Calculated properties

NbWSiC3 in P3m1, neutral Nb-on-Si antisite, 24-atom cell by r²SCAN-L (remark: doubtful: the average over energy may be far from the value at the Fermi level itself, and can even change the other way) -> density of states within about 0.4 eV of the Fermi level 0.413 states/eV per atom
TaW2MoS8 in Cm by GFN1-xTB (tight binding) -> density of states within about 0.4 eV of the Fermi level 0.333 states/eV per atom
tetragonal NbHf₄C₅ in I4/m, (100) slab, 7.2-Å-thick slab by r2SCAN -> work function 3.22 eV
cubic MgBa₂SeO₆ in Fm3̄m, (110) slab, 11.2-Å-thick slab by HSE06 -> calculated smallest direct gap 2.710 eV
PoSe3 in Im-3m, (001) surface, 14.7 Å film by r2SCAN -> calculated band gap 0.00 eV
hexagonal CoSr₃C₃N₃ in P6₃/m by evGW0@PBEsol -> calculated band gap 2.38 eV
fergusonite NbLaO₄ in C2/c, ruthenium incorporated on the niobium sublattice (Ru(Nb)), 1 of 4 replaced by LDA -> calculated widest gap near the Fermi level 1.432 eV, calculated gap between filled and empty levels 0.000 eV; vs lab value: undoped NbLaO4 (monoclinic fergusonite, C2/c): band gap = 4.35 eV (powder, UV-vis diffuse reflectance)
Pb4SnSeTe4 in I4mm, (110) surface, 9.5 Å film by PBEsol -> electron affinity 3.87 eV
MgVO2 in C2/m, Y substituting for Mg, 1 in 8 by HSE06 (remark: doubtful: it includes the strain energy of another functional's geometry) -> substitution energy 1.75 eV
cubic Sn₂La₆NO in Fm3̄m, carbon incorporated on the nitrogen sublattice (C(N)), 1 of 4 replaced by r2SCAN -> lattice constant a 10.19 Å, mean distance from the doped site to its 6 nearest neighbours 2.544 Å, change in volume per atom 0.834 %
hexagonal ordered GaTe₀.₅Se₀.₅ in P6₃mc, antimony incorporated on the tellurium sublattice (Sb(Te)), 1-in-8 doping, with +0.8% equibiaxial strain parallel to (0001) by LDA (remark: doubtful: it includes the strain energy of another functional's geometry) -> substitution energy 1.14 eV
monoclinic ordered Sb₂Se₀.₅Te₂.₅ in P2/m by MACE-MPA-0+D3(BJ) (machine-learned potential) -> lowest optical phonon at the zone centre (negative if imaginary) 51.26 cm⁻¹